cubic NaTaO3 [Pm-3m] by LDA -> volume 12.0 Å3/atom; vs experiment: volume 12.15 Å³/atom (diffraction)
27R-SiC [R3m], +1% uniaxial strain along [1-100] by PBEsol -> strain-induced change in total energy 1.470 meV atom⁻¹, longitudinal stress in uniaxial tension (+) or compression (−) 4.608 GPa
GaIn2As3 [Cmcm], at 6 GPa by MS2 -> volume 19.9 Å3/atom
CoOsSi4 [No. 64] by PBE -> a 10.30 Å, unit-cell parameter b 7.966 Å, unit cell dimension c 8.058 Å
SSe3Sn4 [No. 6], +1% uniaxial strain parallel to [001] by PBE (remark: doubtful) -> hole effective mass m_h* harmonically averaged over directions 0.371 m0
AuO2 [No. 63], -1.5% (001) biaxial strain by LDA -> DOS within ~0.2 eV of E_F 0.774 states/eV per atom
AgBr2K [No. 164], -0.75% (0001) biaxial strain by LDA -> computed electronic band gap 2.01 eV
VF2 [P42/mnm], +1% biaxial strain in the (001) plane by HSE03 -> maximum site-projected spin moment 2.732 Bohr magnetons
CrO3V [No. 161] by PBE -> volume 9.9 Å3/atom
Ag2CSr2Te [No. 187] by PBEsol -> a 4.419 Å, unit cell dimension c 8.482 Å, crystallographic density D_x 6.143 g/cm^3, mean nearest-neighbor separation 2.724 Å
In5Ga3O12 [P1] by PBE -> a 5.373 Å, unit-cell parameter b 5.486 Å, unit cell dimension c 7.862 Å, crystallographic density D_x 6.989 g/cm^3, mean nearest-neighbor separation 2.040 Å, shortest In nearest-neighbour distance 2.137 Å
NbTa [No. 65] by PBEsol (remark: without LO-TO splitting) -> highest optical phonon frequency at Γ 167 cm^-1
GeSi2N4 [P21/m], at 5 GPa by HSE06@PBE -> computed electronic band gap 5.45 eV
Cd4HgS5 [No. 8] by PBEsol -> mean bond length between the S site and its 4 nearest neighbours 2.531 Å
RuNiSi2 [P4/mmm] by AM05 (remark: doubtful) -> average Fermi velocity 4.811 10⁵ m/s
Mo2NbSe8W [No. 156], -1% (0001) biaxial strain by GFN1-xTB (tight binding) -> DOS within ~0.4 eV of E_F 0.283 states/eV per atom, strain-induced change in total energy 1.819 meV atom⁻¹, average in-plane stress (σ_xx + σ_yy)/2 (tensile > 0) -1.613 GPa
CoRuSi4 [No. 166], pressure: 10 GPa by PBEsol -> volume 13.0 Å3/atom
C5Ti8 [No. 166], -0.5% (11-20) biaxial strain by PBEsol -> volume 12.0 Å3/atom
HfNbO8Sn2 [No. 115] by MACE-MPA-0 (machine-learned potential) (remark: without LO-TO splitting) -> highest optical phonon frequency at Γ 662 cm^-1
AlN2Sc [No. 156], +3.6% uniaxial deformation along [11-20], cell otherwise fixed by WC -> computed electronic band gap 2.86 eV
fluorite-type SiO2 [Fm-3m] by LAK -> computed smallest valence-to-conduction band gap at the same k-point 2.946 eV; vs experiment: SiO2 (P42/mnm): optical gap 8.75 eV (single crystal, 290 K, optical absorption threshold)
F3LiMg [No. 63] by PET-MAD-S 1.6 (machine-learned potential) -> wavenumber of the lowest-lying optical phonon at the Brillouin zone centre (negative if imaginary) -124.4 cm^-1
1T-HfSe2 [P-3m1], +1.5% shear strain between [11-20] and [0001] by PBE+D3(BJ) -> strain-induced change in total energy 0.243 meV atom⁻¹, stress in shear 0.219 GPa
TiFeCoPt [P4mm] by PBE -> a 3.136 Å, unit cell dimension c 5.539 Å, crystallographic density D_x 10.90 g/cm^3, mean nearest-neighbor separation 2.524 Å